AsITe (space group No. 11), -1.2% biaxial strain parallel to (100) by HSE06+D3 → lattice constant a 7.130 Å, lattice constant b 3.983 Å, lattice constant c 6.961 Å, density 5.539 g/cm³, mean distance to the nearest neighbour 2.800 Å, shortest distance from As to its first shell of neighbours 2.684 Å
Cu2HgGeSe2Te2 (space group Amm2) by r2SCAN → lattice constant a 8.502 Å, lattice constant b 8.495 Å, lattice constant c 11.49 Å, density 6.511 g/cm³, mean distance to the nearest neighbour 2.510 Å, shortest distance from Cu to its first shell of neighbours 2.419 Å
BMn3Tm3 (space group No. 141) by PBE → lattice constant a 9.077 Å, lattice constant c 13.11 Å
Hf3Se7SnTe (space group No. 156), +0.8% biaxial strain parallel to (0001) by r2SCAN+rVV10 → lattice constant a 3.825 Å, lattice constant c 25.21 Å, density 6.940 g/cm³, mean distance to the nearest neighbour 2.706 Å, shortest distance from Se to its first shell of neighbours 2.681 Å, longest distance from Se to its first shell of neighbours 2.715 Å
Cr2O8Sr3 (space group No. 166) by r2SCAN → lattice constant a 5.568 Å, lattice constant c 20.26 Å, density 4.532 g/cm³, mean distance to the nearest neighbour 1.885 Å, shortest distance from O to its first shell of neighbours 1.693 Å, longest distance from O to its first shell of neighbours 1.712 Å; vs expt.: a = 5.572, c = 20.172 Å (trigonal R-3m, 300 K, powder XRD)
Co6RhRu (space group No. 25) by PBEsol → lattice constant a 2.550 Å, lattice constant b 7.989 Å, lattice constant c 4.415 Å, density 10.29 g/cm³, mean distance to the nearest neighbour 2.447 Å, shortest distance from Rh to its first shell of neighbours 2.534 Å
PtRu (space group No. 123) by PBEsol → lattice constant a 2.701 Å, lattice constant c 3.871 Å, density 17.41 g/cm³, mean distance to the nearest neighbour 2.701 Å
D019 Ni3Sn, +1% [0001] uniaxial strain by r2SCAN → lattice constant a 5.236 Å, lattice constant c 4.252 Å, density 9.697 g/cm³, mean distance to the nearest neighbour 2.537 Å, shortest distance from Ni to its first shell of neighbours 2.509 Å, longest distance from Ni to its first shell of neighbours 2.727 Å; vs expt.: unstrained Ni3Sn (LT, Mg3Cd type, P63/mmc): a = 5.294 Å (XRD)